Crystal	Symmetry	System	Method	Remark	Volume [Å³ per atom]	lab value
monoclinic O7 Sc1 Si2 Y1	C2, #5	-	PET-OMAD-S (machine-learned potential)	-	12	-
cubic zirconium(IV) oxide	Fm3̄m, #225	-	rigid-ion Morse (force field)	-	11	volume = 10.99 Å³/atom (diffraction)
Cu3AsSe3S	R3m	at 1 GPa	DFT-LDA	-	19	-
AlGaPBi	Cc	-	r2SCAN meta-GGA	-	25	-
monoclinic rubidium aluminum sulfide (RbAlS₂)	C2/c, #15	-	r2SCAN+D4	-	28	-
Sr2TiGaN	P4/mmm	-	optPBE-vdW	-	24	-
cubic RhNiCu₂ intermetallic	Fm3̄m, #225	-	DFT (PBEsol)	-	12	-
cubic MgScPdCu intermetallic	F4̄3m, #216	-	HSE12s	-	17	-
Rh3Cu2In	P4/mmm	-	PET-OMat-S (machine-learned potential)	-	14	-
rhombohedral BaPdAlGa intermetallic	R3m, #160	-	r2SCAN+SOC	-	25	-
trigonal tungsten titanium nitride (WTi₅N₃)	P3m1, #156	-	r2SCAN meta-GGA	-	12	-
trigonal Ca1 I6 Rb1 Sb1	P312, #149	+1.5% biaxial strain in the (0001) plane	PET-OMAD-S (machine-learned potential)	-	47	-
monoclinic Ba1 Ge1 P2 S8	C2/m, #12	-	r2SCAN meta-GGA	-	24	-
rhombohedral cadmium hafnium nitride (CdHfN₂)	R3̄m, #166	-1.6% biaxial strain in the (0001) plane	HSE12	-	12	-
tetragonal lead scandium tantalum oxide	P4/mmm, #123	-	HSE06 hybrid DFT	-	13	-
Mg3Sc2Os	P4/mmm	-	vdW-DF3-opt1	-	21	-
CsIrSe2	P-3m1	-	DFT (PBEsol)	-	25	-
tetragonal Fe₂CoPt₂Ni intermetallic	P4mm, #99	-	HSE06 hybrid DFT	doubtful: the cell isn't fully relaxed	13	-
rock-salt InN	Fm-3m	+1% uniaxial strain along [111]	HISS	-	12	unstrained InN (P63mc): volume = 15.39 Å³/atom (diffraction)
trigonal lithium strontium copper fluoride (LiSrCuF₆)	P312, #149	+1.5% uniaxial strain along [1-100]	HSE06 hybrid DFT	-	13	-
orthorhombic C3 Ge1 Si4	Pmm2, #25	-	LAK	-	12	-
orthorhombic HfNi₅ intermetallic	Cmmm, #65	+3% biaxial strain in the (100) plane	r2SCAN meta-GGA	-	12	-
tetragonal Hf₃Sc₃Ru₄Ga₂ intermetallic	I4/mmm, #139	-	HSE06 hybrid DFT	-	17	-
Li4Ba3SrP4	C2/m	-	PET-OMAD-S (machine-learned potential)	-	24	-
rhombohedral SrNiCuAl intermetallic	R3m, #160	-	PET-OMat-S (machine-learned potential)	-	21	-
monoclinic stannous sulfide	P2₁/m, #11	-	vdW-DF2	-	29	SnS (Pnma): volume = 24.19 Å³/atom (diffraction)
tetragonal yttrium iron silicide (YFeSi)	P4/nmm, #129	-	SevenNet-l3i5 (machine-learned potential)	-	18	-
YInSc2Te2	P4mm	+1.6% biaxial strain in the (001) plane	HSE06 hybrid DFT	-	27	-
trigonal Al1 As1 Ga2 P2	P3m1, #156	+2.4% biaxial strain in the (0001) plane	DFT (PBEsol)	-	22	-
rhombohedral barium calcium silicide (BaCa₃Si₈)	R32, #155	-	PET-MAD-S 1.6 (machine-learned potential)	-	22	-
rhombohedral Ag2 Cl6 Te1	R3̄, #148	-	r2SCAN+D3(BJ)	-	25	-
orthorhombic Mg2 S5 Se1 Sn4	Pmm2, #25	-	DFT (PBEsol)	-	22	-